compound  space group  system  method  calculated band gap [eV]  measured
AlAs  I4̄m2, no. 119  -  DFT-PBEsol  1.34  AlAs (F-43m): band gap 2.2 eV (298 K)
TaWMo₃  Cm, no. 8  (010) slab, d_slab = 6.7 Å  DFT-r2SCAN  0.00  -
CdZnSSe  P3m1  (11-20) surface, 4.1 Å film  PBE0@PBE  4.17  Cd0.5Zn0.5S0.5Se0.5 (wurtzite, P63mc): band gap 2.45 eV (film, 300 K, optical transmission)
ordered PbMo₀.₅W₀.₅O₄  I4̄, no. 82  -  BLYP  3.00  -
Al6P3As2Sb  C2  -  DFT-PBEsol  0.87  -
ordered W₀.₇₅Mo₀.₂₅S₁.₂₅Te₀.₇₅  Pm, no. 6  -  GW (G₀W₀@PBE)  1.13  -
rhombohedral Bi₂Se₃  R3̄m, no. 166  two-dimensional structure, 2L  PBEsol+D3(BJ)  0.41  Bi2Se3 (tetradymite-type layered, R-3m): optical gap 0.52 eV (few layers, film, 6 layers, optical absorption)
ordered In₀.₆Al₀.₄As₀.₈Sb₀.₂  Cm, no. 8  (010) slab, d_slab = 4.3 Å  DFT-PBEsol  1.53  -
Na5Cl4Br  R-3m  (11-20) surface, 8.0 Å film  DFT-PBEsol  4.06  -
CuTe2I  P21/c  -  PW91  0.72  optical gap 1.2 eV (single crystal, 298 K, spectral reflectance)
ordered Sc₀.₅Al₀.₅Hf₀.₅Zr₁.₅N  P3m1, no. 156  -  PBE+rVV10L  0.00  -
Bi2Te2Se  R3m  sheet, 2 layers  HSE06@PBE  0.90  bulk Bi2Te2Se (kawazulite, rhombohedral tetradymite-type, R-3m): band gap 0.3 eV (single crystal, 295 K, infrared reflectance with Kramers-Kronig analysis)
NaTiWO4  P3m1  sheet, 1 layer  PBE+D3(BJ)  0.00  -
brucite (H₂MgO₂)  -  two-dimensional structure, 1 ML  vdW-DF-cx  2.80  -
2H-WTe₂  -  -  HSE06@PBE  1.19  WTe2 (1T' monolayer, Pmn21): band gap 0.06 eV (monolayer, film, ARPES)
Pt₂O₂SeS  Pm, no. 6  -  DFT (LDA)  0.24  -
HfMn₂  P6₃/mmc, no. 194  -  DFT-PBEsol  0.00  -
LiNbO3-type LiTaO₃  -  (112̄0) slab, d_slab = 7.7 Å  PBE0@PBE  5.63  bulk LiTaO3 (R3c): band gap 4.7 eV
wurtzite-derived ZnSiN₂  -  -  B3LYP  5.42  -
zinc-blende ZnSe  F-43m  (110) surface, 6.0 Å film  PBE0@PBE  3.62  bulk ZnSe (F-43m): band gap 2.7 eV (bulk)
α-ZrSi  -  (001) slab, d_slab = 7.9 Å  r2SCAN+rVV10  0.00  bulk ZrSi (B27, Pnma): band gap 0 eV (metallic, no gap)
SrCaSi  Pnma, no. 62  (001) slab, d_slab = 13.5 Å  DFT-PBEsol  0.30  -
Mn₂SbPSe₆  R3, no. 146  two-dimensional structure, 1 ML  DFT-PBEsol  0.00  -
ZnTe  F-43m  -  PBE+U  1.15  band gap 2.28 eV (298 K)
Ni₂MgSn  Fm3̄m, no. 225  (110) slab, d_slab = 12.9 Å  PBE+rVV10L  0.00  -
Ni3Cu2Al5  P4/mmm  (110) surface, 6.2 Å film  DFT-r2SCAN  0.00  -
Sn₂PbSi  P2₁/m, no. 11  (010) slab, d_slab = 6.7 Å  DFT (LDA)  0.00  -
InTe  P6₃/mmc, no. 194  two-dimensional structure, 2L  HSE06@PBE  1.44  InTe (P63/mmc): band gap 2.1 eV (film, 1 layer, scanning tunnelling spectroscopy)
ordered Sn₀.₅Si₀.₅C  Cm, no. 8  -  DFT-HSE06  3.22  -
Na₂Ag₃Cl₅  C2/m, no. 12  (010) slab, d_slab = 7.9 Å  HSEsol  3.37  -
ullmannite-type PdSbTe  -  (001) slab, d_slab = 13.3 Å  DFT-r2SCAN  0.00  bulk PdSbTe (cobaltite type): band gap 0 eV (a metal, no gap)
GaP  -  -  DFT-PBE  1.59  band gap 2.24 eV (sphalerite, 298 K)